1. GaAlBaO4 (P1, No. 1): hybrid DFT (HSE06) volume 15.4 Å³/atom
2. Ni5Zr (Cmmm, No. 65), uniaxial strain ε = +1.6% along [010]: hybrid DFT (HSE06) volume 12.0 Å³/atom
3. Ni3Ta (Pm-3n, No. 223): DFT-PBEsol volume 12.1 Å³/atom [lab value: Ni3Ta (Pmmn): volume = 12.34 Å³/atom (diffraction)]
4. Ga2NP (R3m, No. 160): DFT-PBEsol volume 15.5 Å³/atom
5. Pt3Ir6ZrHf2 (C2/m, No. 12): MS-B86bl volume 15.3 Å³/atom
6. Co2AlSi (Fm-3m), +0.8% biaxial strain in the (110) plane: MACE-MPA-0 (machine-learned potential) volume 10.9 Å³/atom
7. Pt2PdTeS4Se (P1, No. 1): rVV10 volume 20.5 Å³/atom
8. Sc3Tl2InTe6 (C2/m): r2SCAN+rVV10 volume 30.8 Å³/atom
9. NiSbTe (P3m1, No. 156): r2SCAN+rVV10 volume 22.3 Å³/atom
10. PbCaBa2Se4 (P2/m, No. 10): optPBE-vdW volume 32.6 Å³/atom
11. BiNa3Se4 (Cmmm, No. 65): DFT (r2SCAN) (remark: doubtful: it relaxed to a cell whose proportions differ from the given one's by over 8%) volume 25.7 Å³/atom
12. In4NP2As (P-4m2, No. 115): GFN1-xTB (tight binding) volume 24.3 Å³/atom
13. Ir2MoTi3 (Cmmm, No. 65): MACE-MPA-0 (machine-learned potential) volume 15.1 Å³/atom
14. AlCoTi (I4mm, No. 107), uniaxial strain ε = -0.5% along [001]: r2SCAN+rVV10 volume 13.3 Å³/atom
15. Ga2BaH2 (P-3m1, No. 164): DFT (r2SCAN) volume 17.5 Å³/atom [lab value: volume = 17.40 Å³/atom (diffraction)]
16. Sc3PtZn2 (P-3m1): optB86b-vdW volume 17.9 Å³/atom
17. AgAuRb2Se2 (C2/m, No. 12): DFT (r2SCAN) volume 36.1 Å³/atom
18. AlWTa2 (Fm-3m, No. 225): MS2 volume 16.5 Å³/atom
19. PbGe8Si3 (P3m1, No. 156): DFT (LDA) volume 23.1 Å³/atom
20. L10 CoPt (P4/mmm), -1.2% uniaxial strain along [110]: DFT-PBEsol volume 12.9 Å³/atom [lab value: unstrained CoPt (P4/mmm): volume = 13.34 Å³/atom (diffraction)]
21. ordered In0.5Al0.5N (Pmc2_1, No. 26), (010) biaxial strain, ε = -0.8%: SevenNet-0 (machine-learned potential) volume 13.0 Å³/atom
22. Ru2CaSiGe (I4mm, No. 107): HISS volume 17.2 Å³/atom
23. BiLi3Te4 (Cmmm, No. 65): PET-OMAD-S (machine-learned potential) volume 25.3 Å³/atom
24. Sc4GaAl3N8 (R3m): PET-MAD-S 1.6 (machine-learned potential) volume 9.9 Å³/atom